First-principles data

the Nb-Cr compound NbCr2 [No. 227] (lattice fixed to that of VCr2) was studied in DFT (PBEsol), where its magnetic moment per atom equals 0.00 μ_B/atom.

Within rVV10+SOC, ZrV2S2Se4 [No. 5] is found to have a magnetic moment per atom of 0.24 μ_B/atom.

Experimentally, SrRuO3 (orthorhombic distorted perovskite (GdFeO3 type), Pnma) has a saturation moment per atom of 0.28 μB (high-field magnetization). Within WC, tetragonal perovskite monostrontium ruthenate [No. 140] is found to have a magnetic moment per atom of 0.31 μ_B/atom.

the Ni-Au compound Ni4Au [No. 166] (under an applied pressure of 2 GPa) was studied in r2SCAN meta-GGA, where its magnetic moment per atom equals 0.59 μ_B/atom.

the Fe-Pd-Zn-Ag compound Fe4Pd6ZnAg [No. 139] was studied in DFT-LDA, where its magnetic moment per atom equals 1.11 μ_B/atom.

Within DFT-LDA, the Ta-V-Mn-Ga compound TaVMn4Ga2 [No. 139] (remark: doubtful: the result may owe much to the strain of another method's geometry) is found to have a magnetic moment per atom of 0.54 μ_B/atom.

Within HSE06 hybrid DFT, the Fe-Pd-Cu compound FePd2Cu [No. 123] (under uniaxial strain of +1.5% in the [001] direction) (remark: doubtful: the cells may be in different spin or electronic states, so their differences needn't come from the stated change) is found to have a magnetic moment per atom of 0.96 μ_B/atom.

Within HSE06 hybrid DFT, Fe8Co2SnGe (iron cobalt tin germanide) [No. 139] is found to have a magnetic moment per atom of 2.28 μ_B/atom.

Within SOGGA11, layered LiCrO2 [R-3m] is found to have a magnetic moment per atom of 0.75 μ_B/atom.

Ba2TiMnSe6 (barium titanium manganese selenide) [No. 164] was studied in r²SCAN+SOC (remark: not the ground state), where its magnetic moment per atom equals 0.30 μ_B/atom.

CoGa2Se4 (cobalt gallium selenide) [No. 121] ((001)-plane biaxial strain: -1.5%) was studied in DFT-LDA, where its magnetic moment per atom equals 0.00 μ_B/atom.

Within AM05, the In-Ni-Sn compound InNi2Sn [No. 123] (lattice fixed to that of PdNi2Sn) is found to have a magnetic moment per atom of 0.00 μ_B/atom.

EuAgSF [P4/nmm] was studied in HSE12s, where its magnetic moment per atom equals 1.75 μ_B/atom.

Within HSE12s, CsCl-type cobalt monosilicide [No. 221] (under uniaxial strain of +0.5% in the [001] direction) is found to have a magnetic moment per atom of 0.47 μ_B/atom.

Within HSE06 hybrid DFT, LiFeF4 (lithium iron fluoride) [No. 65] is found to have a magnetic moment per atom of 0.00 μ_B/atom.

Within AM05+SOC, LiCrBr4 (lithium chromium bromide) [No. 82] is found to have a magnetic moment per atom of 0.00 μ_B/atom.